Simulation summary

ordered In0.5Ga0.5As0.5Sb0.5(11-20) surface in #156, 6.4 Å film by r2SCAN → theoretical lowest direct bandgap 0.996 eV
MoSeTe in #160, two-dimensional crystal, 3 layers by r2SCAN+D3(BJ) → theoretical lowest direct bandgap 0.197 eV
ordered Ga0.2Al0.8As(11-20) surface in #160, 6.1 Å film by PBE → theoretical lowest direct bandgap 0.426 eV
Al2PAs in P3m1 by HSE06 → theoretical lowest direct bandgap 2.733 eV
zinc-blende Si0.5Ge0.5 in #216 by HSE06@PBE → theoretical lowest direct bandgap 2.137 eV
Pb5S3SeTe in R3m, (11-20) surface, 4.3 Å film by HSEsol → theoretical lowest direct bandgap 2.125 eV
CsGaS2-mC16 in C2/c, (001) surface, 8.3 Å film by PBE → theoretical lowest direct bandgap 2.585 eV
1T-HfSe2 in P-3m1, sheet, 3 layers by LDA (VWN) → theoretical lowest direct bandgap 1.302 eV; vs expt.: bulk HfSe2 (1T, P-3m1): smallest direct gap 2.02 eV (reflectivity)
NaCdSb(010) surface in #62, 11.8 Å film by r2SCAN → theoretical lowest direct bandgap 0.599 eV
wurtzite GaP by rSCAN → theoretical lowest direct bandgap 1.663 eV; vs expt.: GaP (wurtzite, P63mc): band gap 2.13 eV (nanostructure, 4 K)
1T-SnSe2 in P-3m1, sheet, 1 layer by r2SCAN+D3(BJ) → theoretical lowest direct bandgap 1.393 eV; vs expt.: bulk SnSe2 (CdI2 type, P-3m1): smallest direct gap 1.97 eV (single crystal, 77 K, allowed direct transitions, optical absorption edge)
TiSn3S7Se in Cm, sheet, 1 layer by HSE06 → theoretical lowest direct bandgap 1.330 eV
ordered Sn0.5Ge0.25Si0.25(11-20) surface in #160, 8.6 Å film, hydrogen-capped by r2SCAN → theoretical lowest direct bandgap 1.434 eV
Sb2SSeTe in #6 by r2SCAN+D3(BJ) → theoretical lowest direct bandgap 0.392 eV
zinc-blende GaAs in F-43m, (110) surface, 4.0 Å film by r2SCAN → theoretical lowest direct bandgap 2.082 eV; vs expt.: bulk GaAs (F-43m): band gap 1.43 eV (bulk)
TiSi3C4(11-20) surface in #156, 7.8 Å film by PBE → theoretical lowest direct bandgap 0.792 eV
AlTaO4(010) surface in #60, 11.3 Å film by HSE06@PBE → theoretical lowest direct bandgap 5.428 eV
wurtzite MgTe(10-10) surface in #186, 7.9 Å film by HSE06@PBE → theoretical lowest direct bandgap 3.311 eV; vs expt.: bulk MgTe (β, wurtzite, P63mc): band gap 3.49 eV (direct)
PbZrS2F2 in P4mm by HSE06@PBE → theoretical lowest direct bandgap 2.833 eV
GaAlO3(0001) surface in #148, 17.9 Å film by HSE06@PBE → theoretical lowest direct bandgap 5.297 eV; vs expt.: GaAlO3 (alloy, R-3c): band gap 6.45 eV (film, XPS energy-loss onset)
In3Ga3Se4Te2 in #8, two-dimensional crystal, 1 layer by revTPSS → theoretical lowest direct bandgap 1.601 eV
HfTiO4 in C2, (100) surface, 9.7 Å film by PBEsol → theoretical lowest direct bandgap 3.022 eV
ordered Sr0.5Ca0.5H2(100) surface in #31, 7.5 Å film by PBE0@PBE → theoretical lowest direct bandgap 4.851 eV
ilmenite NaSbO3(10-11) surface, 18.0 Å film by PBE0@PBE → theoretical lowest direct bandgap 4.207 eV; vs expt.: bulk NaSbO3 (ilmenite, R-3): band gap 3.6 eV
9R-ZnS(11-20) surface, 5.7 Å film by PBEsol → theoretical lowest direct bandgap 2.712 eV; vs expt.: bulk ZnS (zincblende, F-43m): band gap 3.7 eV (300 K)
KLaTiO4 in P4/nmm, (100) surface, 9.5 Å film by PBEsol → theoretical lowest direct bandgap 2.570 eV; vs expt.: bulk KLaTiO4 (P4/nmm): band gap 4.09 eV (powder)
InBP2(11-20) surface in #160, 7.3 Å film by PBE → theoretical lowest direct bandgap 0.794 eV
Sr2MgH6, (10-10) slab, about 9 Å thick (on the ordered crystal's own axes), with Br for the outermost H by HSE06@PBE → theoretical lowest direct bandgap 3.231 eV
AgNO2 in #44, two-dimensional crystal, 3 layers by GLLB-SC → theoretical lowest direct bandgap 2.386 eV
cristobalite-like GeSe2(110) surface in #122, 14.3 Å film by HSE06@PBE → theoretical lowest direct bandgap 2.316 eV; vs expt.: bulk GeSe2 (P21/c): band gap 2.74 eV (at an unstated temperature)
AgCuS(010) surface in #63, 6.7 Å film by HSE06 → theoretical lowest direct bandgap 2.328 eV; vs expt.: bulk AgCuS (room-temperature orthorhombic (beta), Cmc21): band gap 0.9 eV (optical diffuse reflectance)
ordered AlP0.6As0.4 in #160 by HSE06 → theoretical lowest direct bandgap 3.127 eV